DFT results

formula; space group; case; experiment; method; remark; result
PbCO3; Pmmn; -; PbCO3 (Pnma): volume 13.50 Å³/atom (diffraction); DFT-r2SCAN; -; cell volume per atom 12.4 Å³ per atom
ZrPdGe₂; P4/nmm; at the lattice parameters of ZrCoGe₂; -; DFT-r2SCAN; -; "optical reflectivity at a wavelength of 589 nm 63.83 %; refractive index at 589 nm 2.987; absorption index k at 589 nm 4.140; refractive index at 193 nm 1.537; absorption index k at 193 nm 2.221"
Nb4W2Si3Ge; Immm; -; -; SOGGA; doubtful: it includes the strain energy of another functional's geometry; total energy with respect to the Amm2-ordered phase -0.570 meV atom⁻¹
tetragonal rutile vanadium dioxide; -; -; volume 9.77 Å³/atom (diffraction); PET-OMat-S (machine-learned potential); doubtful: it relaxed to a cell whose proportions differ from the given one's by over 8%; cell volume per atom 10.3 Å³ per atom
BaSrCa₂Zn₄Sn₄; C2/m; -; -; PET-MAD-S 1.6 (machine-learned potential); -; enthalpy of formation -0.62 eV per atom
PdAu3Ga6; P3m1; -; -; MS-PBEl; -; theoretical energy gap 0.00 eV
Mg₂CdZnS₄; P3m1; (0001) plane strained biaxially by +2.4%, remaining dimensions unchanged; -; DFT (LDA); -; harmonic average of the effective mass of holes over crystal directions 0.629 m₀
Hf₅Se₉Te; P3m1; (0001) plane strained biaxially by +2%, remaining dimensions unchanged; -; rev-vdW-DF2; -; "near-Fermi-level density of states (DOS, window half-width ≈ 0.4 eV) 0.189 states/eV per atom; total energy per atom referenced to zero strain 7.338 meV atom⁻¹; direction-averaged in-plane stress σip (positive for tension) 2.380 GPa"
HfTiZr₂Se₂Te₆; P1; -; -; HSE06+D3(BJ); -; theoretical energy gap 0.00 eV
In₅Ga₂PSb₆; R3m; biaxial ε∥ = -1%, (0001) plane; -; DFT-r2SCAN; -; strain perpendicular to the (0001) plane 0.556 %
Mg₂SbAs₃; Cmc2₁; -; -; DFT-r2SCAN; -; θD from the mean sound velocity 248.6 K
Ga₄P₂AsSb; P3m1; biaxial ε∥ = +1.5%, (0001) plane; -; DFT-HSE06; -; theoretical Eg^dir 0.210 eV
Li₃NbS₂Se₂; Cmm2; biaxial ε∥ = +0.8%, (100) plane; -; PET-OMat-S (machine-learned potential); -; cell volume per atom 29.9 Å³ per atom
UNi₅Al₂; I4/mmm; -; -; DFT-PBEsol; -; total magnetic moment per atom 0.14 Bohr magnetons per atom
NaMnAsO₄; I4̄; -; -; DFT-PBEsol; -; minimum optical phonon frequency ω_min at the Γ point (imaginary modes negative) 114.9 cm-1
SrPb3Ti4O12; Amm2; -; -; HSE12; -; theoretical Eg^dir 3.451 eV
CrPd₃; I4/mmm; biaxial ε∥ = -1.6%, (001) plane; -; WC; -; total magnetic moment per atom 0.66 Bohr magnetons per atom
BaZnIn; P6̄m2; -; -; DFT (LDA); -; "near-Fermi-level density of states (DOS, window half-width ≈ 0.2 eV) 0.716 states/eV per atom; mean Fermi speed 3.763 10⁵ m/s"
FePt₂Ni; P2/m; -; -; SevenNet-l3i5 (machine-learned potential); -; minimum optical phonon frequency ω_min at the Γ point (imaginary modes negative) -33.96 cm-1
CrB-type NbB; Cmcm; +3% biaxial strain in the (010) plane; -; LAK; -; "near-Fermi-level density of states (DOS, window half-width ≈ 0.2 eV) 0.223 states/eV per atom; mean Fermi speed 5.589 10⁵ m/s"
BaSrO₄; C2/m; -; -; GW (G0W0@HSE06); -; "theoretical Eg^dir 6.130 eV; median optical transition energy 13.44 eV"
Pd₈Al; I4/mmm; -; -; DFT-HSE06; -; near-Fermi-level density of states (DOS, window half-width ≈ 0.2 eV) 0.702 states/eV per atom
HfNi₄Au; F4̄3m; -; -; TM; -; near-Fermi-level density of states (DOS, window half-width ≈ 0.2 eV) 0.624 states/eV per atom
HfMnSe4; C2/m; -; -; rVV10; without LO-TO splitting; highest-frequency Γ mode without LO–TO splitting 239 cm-1
TaMnAu₆; C2/m; -; -; PET-OMat-S (machine-learned potential); -; enthalpy of formation -0.05 eV per atom
MgCdTe2; Amm2; +3% uniaxial strain along [010]; -; DFT-PBEsol; -; "strong-absorption edge at α = 10 × 10⁴ cm⁻¹ 2.413 eV; optical reflectivity at a wavelength of 589 nm 27.56 %; refractive index at 589 nm 3.194; absorption index k at 589 nm 0.219; refractive index at 193 nm 1.137; absorption index k at 193 nm 2.402"
LiScRhPt; F4̄3m; at the lattice parameters of MgScRhPt; -; OFR2; -; theoretical energy gap 0.00 eV
Ti₂CoRuGe₂; Pmc2₁; -; -; DFT-PBEsol; without LO-TO splitting; highest-frequency Γ mode without LO–TO splitting 326 cm-1
CoAl₂SO₈; Cmmm; -; -; PBEsol+SOC; -; "near-Fermi-level density of states (DOS, window half-width ≈ 0.4 eV) 0.245 states/eV per atom; largest local magnetic moment (spin contribution) 0.652 μB; magnitude of the largest atomic orbital magnetic moment 0.004 μB"
RuCo₆; C2/m; (100) plane strained biaxially by +1%, remaining dimensions unchanged; -; DFT-PBEsol; doubtful; total energy per atom referenced to zero strain 3.134 meV atom⁻¹
ScHSSe; Cmc2₁; biaxial ε∥ = +1%, (010) plane; -; rev-vdW-DF2; -; cell volume per atom 21.7 Å³ per atom
CaAuSb; P6₃mc; biaxial ε∥ = +2.4%, (101̄0) plane; -; DFT-HSE06; -; near-Fermi-level density of states (DOS, window half-width ≈ 0.2 eV) 0.026 states/eV per atom